Computed values

Within PBEsol, TaSnS2 (P6_3/mmc, No. 194) is found to have a density of electronic states g(E) within roughly 0.2 eV on either side of the Fermi level of 0.295 states/eV per atom.

MgZn3Si4N8 (P1, No. 1) was studied in PET-OMat-S (machine-learned potential), where its average volume per atom equals 10.6 Å^3/atom.

SnPb3Se2Te2 (C2/m, No. 12) was studied in vdW-DF-C09, where its calculated direct band gap equals 0.297 eV.

B4P3N (P-43m) was studied in SevenNet-l3i5 (machine-learned potential), where its B_0 equals 158 GPa.

Within rVV10, Ta substituting for Nb in NbWSe4 (P-6m2) (1 in 4) is found to have a lattice parameter a of 3.427 angstrom, a c lattice constant of 13.06 angstrom, an avg. dopant–NN distance (6 neighbors) of 2.613 angstrom and a relative change in volume per atom of 0.092 %.

In the lab, AlSb (zincblende, F-43m) shows a formation enthalpy of -50.2 kJ/mol, or -0.26 eV/atom (300 K). wurtzite AlSb (P63mc) was studied in PBEsol, where its ΔE_f equals -0.11 eV per atom.

delta′-Ti2N was studied in PBEsol, where its density of electronic states g(E) within roughly 0.4 eV on either side of the Fermi level equals 0.470 states/eV per atom.

Substitutional Zn on the Zr site in ZrHg3 (Pm-3m, No. 221) (substituted fraction x = 1/8) was studied in PET-OMat-S (machine-learned potential), where its energy of substitution equals 1.16 eV.

Within vdW-DF2, a free-standing 2D crystal of 1T-SnSSe (1L) (remark: doubtful) is found to have an IP of 6.45 eV.

Within PBE+D3(BJ), a neutral S-on-W antisite in NbWS2Se2 (P3m1, No. 156) (24-atom host supercell) is found to have a density of electronic states g(E) within roughly 0.4 eV on either side of the Fermi level of 0.550 states/eV per atom.

Within revPBE, a (100) slab of ZnAuGe2 (Pmn2_1, No. 31) (slab thickness = 4.0 Å) is found to have a vacuum work function of 4.06 eV.

As measured, BaSi6N8 (Imm2) has a = 7.932, b = 9.344, c = 4.836 Å (powder X-ray diffraction, on the paper's own axes). Within PBE, BaSi6N8 (Imm2, No. 44) is found to have a lattice parameter a of 8.018 angstrom, a lattice constant b of 9.440 angstrom and a c lattice constant of 4.886 angstrom.

PbSi5Ge3C3 (Cm, No. 8) was studied in PBEsol, where its average volume per atom equals 16.6 Å^3/atom.

In experiments on BaO (Fm-3m), the electron affinity is 0.57 eV. The (001) surface of rock-salt BaO (Fm-3m) (5.5 Å film) was studied in PBEsol, where its conduction band minimum below the vacuum level equals 1.04 eV.

Within PBE, substitutional S on the N site in sinoite (Si2N2O) (substituted fraction x = 1/12) is found to have a net magnetic moment of the simulation cell (spin only) of 1 μB and a largest local magnetic moment (spin contribution) of 0.243 μB.

A (11-20) slab of Al2PAs (R3m, No. 160) (slab thickness = 9.9 Å) was studied in PBEsol, where its E_surf equals 0.89 J/m2.